With r2SCAN, we obtain for MgZn2(AsO4)2 (space group P21/c) a specific isochoric heat capacity cv at T = 298 K of 0.549 kJ/(kg K). Calculations on ziesite (copper divanadate) with r2SCAN yield an average linear thermal expansivity at T = 300 K of 2.5 ×10⁻⁶ K⁻¹, an average linear CTE (300–1000 K) of 3.5 ×10⁻⁶ K⁻¹, a mean linear CTE at 300 K (full QHA) of 2.5 ×10⁻⁶ K⁻¹, a Gruneisen constant at 300 K of 0.22, a thermal pressure coefficient γV at 300 K of 0.51 MPa/K and a relative volume increase due to zero-point motion of 0.45 % of volume. Experiment gives it a linear thermal expansion coefficient of -3.7 10⁻⁶/K (295 to 723 K, high-temperature X-ray diffraction). With r2SCAN, we obtain for LaRh2O6 (space group P-31m) (remark: may be too low, without LO-TO splitting) a maximum phonon wavenumber of 666 cm-1. Calculations on Sr4BiSbO (space group I4mm) (at 300 K) with r²SCAN+rVV10 yield a κ-weighted median phonon group velocity for transport along the most conductive direction of 1.6 km/s and a median heat-carrier lifetime in the most thermally conductive direction of 11 ps. With r²SCAN+rVV10 and r²SCAN, we obtain for α-dipotassium ditelluride an electron Fröhlich coupling constant of 1.80, a polaronic binding energy of a conduction electron of 32 meV, an electron polaron effective mass of 0.45 m0, an αh of 2.44, a hole polaron binding energy of 42 meV and a m* (hole polaron) of 1.8 m0. Calculations on Ag3Mg2SbO6 (space group P3112) with r2SCAN yield an ordinary refractive index of 2.238 and a refractive index for light polarized along the c axis of 2.186. With r²SCAN+rVV10, we obtain for Sb3TeS6 (space group P21/m) an electronic density of states N(EF) with SO coupling of 0.05 per eV per atom. With r2SCAN, we obtain for SmAg2Si2 (space group I4/mmm) a ρa(300 K) of 12 μΩ cm and a ρ (I ∥ c) at 300 K of 13 μΩ cm. With r2SCAN, we obtain for SrGeO3 (strontium metagermanate) (space group P212121) (remark: signs depend on the cell's orientation) an electronic EO coefficient r63^el of 0.16 pm/V, an electronic EO coefficient r52^el of 0.17 pm/V and an electronic EO coefficient r41^el of 0.17 pm/V. Calculations on BiInSe3 (space group Cmc21) with HSE06 + spin-orbit coupling yield an intrinsic S at 600 K of -354 μV K⁻¹ and an intrinsic S at 900 K of -237 μV K⁻¹. With r2SCAN, we obtain for PdGa5 (space group I4/mcm) a mean onsite force constant of the palladium atoms of 122 N/m and a mean onsite force constant of the gallium atoms of 74 N/m. With r2SCAN, we obtain for CsDyMo2O8 (space group P2/c) a minimum Mo–O interatomic distance of 1.72 Å, a minimum Dy–O interatomic distance of 2.29 Å and a minimum Cs–O interatomic distance of 3.12 Å.